Simulation summary

AgNCO (space group R-3), Ga at the Ag position (Ga_{Ag}), 1/6 substitution / r2SCAN meta-GGA (remark: doubtful: the cell isn't fully relaxed) / calculated largest gap near E_F 2.833 eV / calculated HOMO-LUMO energy gap ΔE_HL 2.833 eV
ordered GaTe0.5Se0.5 (space group P-6m2), Sb at the Te position (Sb_{Te}), 1/8 substitution / r2SCAN+D3(BJ) (remark: doubtful) / calculated largest gap near E_F 0.249 eV [lab value: GaTe0.5Se0.5 (alloy, monoclinic, C2/m): band gap = 1.8 eV (nanostructure, photoluminescence)]
CaSnO3 (space group R-3), Ga substituting for Sn, 25% Ga / SCAN+rVV10 / calculated largest gap near E_F 3.722 eV / calculated HOMO-LUMO energy gap ΔE_HL 0.000 eV [lab value: undoped CaSnO3 (R-3): band gap = 4.4 eV (powder, optical absorption)]
BiBa3NaO6 (space group R-3c) / HISS / calculated largest gap near E_F 4.577 eV / calculated HOMO-LUMO energy gap ΔE_HL 4.577 eV
AlInY2N4 (space group Pm), Pb at the Al position (Pb_{Al}), 1/4 substitution / DD-r2SCANH (remark: doubtful) / calculated largest gap near E_F 0.805 eV
AlGa3P2Sb2 (space group Pm), neutral P on the Sb site (P_{Sb}) (next to 4 Ga), supercell size: 32 atoms / M06-HF / calculated largest gap near E_F 5.075 eV / calculated HOMO-LUMO energy gap ΔE_HL 5.075 eV
VRb3CO8 (space group Cm), neutral vacant O site (Va_{O}) (site 5 of 6), supercell size: 26 atoms / SG4 (remark: doubtful: the cell isn't fully relaxed) / calculated largest gap near E_F 2.352 eV / calculated HOMO-LUMO energy gap ΔE_HL 2.352 eV
enargite-type copper selenophosphate, Nb at the Cu position (Nb_{Cu}) (site 1 of 2), 1/12 substitution / GW (G0W0 from HSE06) / calculated largest gap near E_F 0.504 eV / calculated HOMO-LUMO energy gap ΔE_HL 0.504 eV [lab value: undoped Cu3PSe4 (Pmn21): band gap = 1.35 eV (optical band gap)]
lithium manganese phosphate (space group Cmcm), neutral vacant P site (Va_{P}), supercell size: 28 atoms / HSE06 hybrid DFT (remark: not the ground state) / calculated largest gap near E_F 1.313 eV / calculated HOMO-LUMO energy gap ΔE_HL 0.601 eV / net μ_spin per cell 15 Bohr magnetons / max. atomic spin moment m_s 3.490 Bohr magnetons
bismuth selenide (space group R-3c), Sb at the Bi position (Sb_{Bi}), 1/12 substitution / r2SCAN0 / calculated largest gap near E_F 1.689 eV / calculated HOMO-LUMO energy gap ΔE_HL 1.689 eV [lab value: undoped Bi2Se3 (R-3m): band gap = 0.29 eV]
AuLaAsH (space group P3m1), Ge at the As position (Ge_{As}), 1/8 substitution / HSE06 hybrid DFT / calculated largest gap near E_F 0.442 eV / calculated HOMO-LUMO energy gap ΔE_HL 0.000 eV
Cs3BP2 (space group C2/c), Se at the P position (Se_{P}), 1/8 substitution / HSE06 hybrid DFT / calculated largest gap near E_F 2.164 eV / calculated HOMO-LUMO energy gap ΔE_HL 0.000 eV